First-principles data

1. tetragonal scheelite VBiO₄: PBEsol computed direct band gap 2.16 eV
2. bixbyite In2O3 (space group Ia-3): B3LYP computed direct band gap 2.74 eV; vs lab value: band gap 2.9 eV (cubic bixbyite)
3. Ba3NiSb2O9 (space group P63mc): LDA computed direct band gap 0.18 eV
4. rhombohedral Sb₂Te₃ (space group R-3m, #166), cell and ions relaxed in r2SCAN+rVV10: DD-r2SCANH computed direct band gap 0.37 eV
5. brucite MgO₂H₂ (space group P-3m1, #164): BLYP computed direct band gap 3.94 eV
6. AuTeI (space group P2₁/c, #14): HSEsol computed direct band gap 1.55 eV; vs lab value: optical gap 0.9 eV (approximate value, spectral reflectance)
7. fluorite-type SrCl2 (space group Fm-3m): HSE06 computed direct band gap 6.83 eV; vs lab value: band gap 7.5 eV (Cl K and L2)
8. antifluorite K₂O: r2SCANh computed direct band gap 3.51 eV
9. beta-HfB₂O₅: PBE+D3 computed direct band gap 4.60 eV
10. CsDyCdSe3 (space group Cmcm), on the r2SCAN+rVV10 structure: HISS (remark: 4f levels left out) computed direct band gap 3.53 eV; vs lab value: band gap 2.57 eV (single crystal, (010) face)
11. IrSe2 (space group Pnma), on the r2SCAN structure: B3LYP computed direct band gap 1.42 eV
12. CsErZnSe3 (space group Cmcm), on the r2SCAN+rVV10 structure: G0W0 from PBE (remark: 4f levels left out) computed direct band gap 3.62 eV; vs lab value: optical gap 2.56 eV (for the face normal to the 10.9 Å axis, at an unstated temperature, by optical absorption, on a single crystal)